Ti12BCSi4 [P-62m, hexagonal] by PBEsol => density of states within about 0.4 eV of the Fermi energy 0.624 states/eV per atom
Hf4C3N [Pm-3m] by r2SCAN => density of states within about 0.4 eV of the Fermi energy 0.160 states/eV per atom, isotropic shear modulus μ (Hill approximation) 205.6 GPa, Young's modulus (Voigt–Reuss–Hill average) 486.9 GPa, formation energy referenced to the Fm-3m phases of HfN and HfC -65.92 meV/atom, Poisson's ratio from the Hill-averaged bulk and shear moduli 0.184, longitudinal sound velocity vl (polycrystalline) 6.406 km s⁻¹
La6GaAs [P4/mmm, tetragonal] by PBE => density of states within about 0.4 eV of the Fermi energy 1.199 states/eV per atom
LaYB6C6 [R3m, rhombohedral] by PBEsol => density of states within about 0.4 eV of the Fermi energy 0.198 states/eV per atom
Si4GeSn3 [P2, monoclinic], V_Si (q = 0) defect (site 2 of 3), 32-atom host supercell by AM05 => density of states within about 0.4 eV of the Fermi energy 0.213 states/eV per atom
Nb2WMoSe8 [Pmm2, orthorhombic], V_Se (q = 0) defect (next to 2 Mo and 1 Nb), 24-atom host supercell by optB88-vdW (remark: doubtful: the cells may differ in a second way, such as a distortion that only some of them made, so their differences needn't come from the stated change) => density of states within about 0.4 eV of the Fermi energy 0.436 states/eV per atom
FeNi6Sb [P4/mmm, tetragonal], V_Ni (q = 0) defect (next to 4 Fe and 8 Ni), 32-atom host supercell by MS2 => density of states within about 0.4 eV of the Fermi energy 0.639 states/eV per atom, spin polarisation near the Fermi level -41.94 %, net spin magnetic moment per cell 23.41 μ_B, maximum site-projected spin moment 3.091 μ_B
CoPt2NiAl4 [Amm2, orthorhombic], (001) biaxial strain ε∥ = +1.5%, ordered-cell indexing by PBEsol => density of states within about 0.4 eV of the Fermi energy 0.487 states/eV per atom
Nb2CN [P-3m1, trigonal] by r2SCAN => density of states within about 0.4 eV of the Fermi energy 0.389 states/eV per atom
rock-salt indium phosphide, In_P (q = 0) defect, 32-atom host supercell by LDA (VWN) => density of states within about 0.4 eV of the Fermi energy 0.394 states/eV per atom
Pt4GeSi3 [Pm, monoclinic], Cu_Si defect (site 3 of 3), site fraction 1/12 by r2SCAN => density of states within about 0.4 eV of the Fermi energy 0.225 states/eV per atom
NbMoTi2Si4 [Pmm2, orthorhombic], Hf_Ti defect (next to 4 Mo and 6 Si), site fraction 1/8 by r2SCAN+rVV10 => density of states within about 0.4 eV of the Fermi energy 0.465 states/eV per atom
delafossite PtCoO2, H_i (q = 0) defect, 28-atom host supercell by PBEsol (remark: doubtful: the average over energy may be far from the value at the Fermi level itself, and can even change the other way) => density of states within about 0.4 eV of the Fermi energy 0.250 states/eV per atom
beta-NiGa, V_Ni (q = 0) defect, 32-atom host supercell by BLYP => density of states within about 0.4 eV of the Fermi energy 0.483 states/eV per atom
YSc2N3 [P-3m1, trigonal], Hf_Y defect, site fraction 1/6 by PBEsol => density of states within about 0.4 eV of the Fermi energy 0.069 states/eV per atom
Ta2WPtGe4 [Pm, monoclinic] by revPBE => density of states within about 0.4 eV of the Fermi energy 0.627 states/eV per atom
ScVC2 [R-3m, rhombohedral] by revPBE => density of states within about 0.4 eV of the Fermi energy 0.258 states/eV per atom
rock-salt tantalum carbide, H_i (q = 0) defect, 32-atom host supercell by PBEsol => density of states within about 0.4 eV of the Fermi energy 0.292 states/eV per atom
SrPdZnSi2 [I-4m2, tetragonal], Cu_Zn defect, site fraction 1/5 by PBE => density of states within about 0.4 eV of the Fermi energy 0.348 states/eV per atom
Au3In2Ga4 [P-3m1] by PBEsol => density of states within about 0.4 eV of the Fermi energy 0.317 states/eV per atom
Ti2MoWFe8 [P3m1, trigonal] by PBEsol (remark: doubtful) => density of states within about 0.4 eV of the Fermi energy 1.317 states/eV per atom, spin polarisation near the Fermi level 1.88 %, maximum site-projected spin moment 0.789 μ_B
PdTeSe [P3m1, trigonal] by r2SCAN => density of states within about 0.4 eV of the Fermi energy 0.398 states/eV per atom
Hf2Ti2CN [Pm, monoclinic], vanadium-for-Hf substitution (next to 2 C and 1 N), doped with 12.5% vanadium by PBE => density of states within about 0.4 eV of the Fermi energy 0.559 states/eV per atom
Cu2Sb [P4/nmm], Ga substituting for Sb, 1 in 8 by r2SCAN => density of states within about 0.4 eV of the Fermi energy 0.302 states/eV per atom
Nb2CP [P6_3/mmc, hexagonal], B_C defect, site fraction 1/8 by r2SCAN => density of states within about 0.4 eV of the Fermi energy 0.318 states/eV per atom
GePbCSn [R3m, rhombohedral], Ga_Ge defect, doped with 25% gallium by LDA => density of states within about 0.4 eV of the Fermi energy 0.244 states/eV per atom
Mn2NF [R-3m, rhombohedral], Cl_F defect, site fraction 1/7 by PBE (remark: not the ground state) => density of states within about 0.4 eV of the Fermi energy 0.644 states/eV per atom, spin polarisation near the Fermi level -3.17 %, net spin magnetic moment per cell 40.31 μ_B
AuSb2GaTe5 [P3m1], neutral Ga vacancy, 36-atom cell by rVV10 => density of states within about 0.4 eV of the Fermi energy 0.505 states/eV per atom
titanium [Cmcm, orthorhombic] by PBEsol => density of states within about 0.4 eV of the Fermi energy 1.205 states/eV per atom, isotropically averaged Drude plasma energy 3.952 eV, orientation-averaged ρλ product 11.29 10⁻¹⁶ Ω m²; vs observed: Ti (P63/mmc): plasma energy = 2.52 eV (Drude fit by eye to infrared optical constants)
PtCu3Al6 [P3m1, trigonal] by PBEsol => density of states within about 0.4 eV of the Fermi energy 0.257 states/eV per atom
HfTiSi4 [Amm2, orthorhombic], Ti_Si (q = 0) defect (site 4 of 4), 30-atom host supercell by PBEsol => density of states within about 0.4 eV of the Fermi energy 0.380 states/eV per atom
Nb2WVO8 [Cmm2, orthorhombic], Vac_Nb (q = 0) defect (site 2 of 2), 24-atom host supercell by optB88-vdW (remark: not the ground state) => density of states within about 0.4 eV of the Fermi energy 0.236 states/eV per atom, spin polarisation near the Fermi level 57.23 %, net spin magnetic moment per cell 2.84 μ_B, maximum site-projected spin moment 1.375 μ_B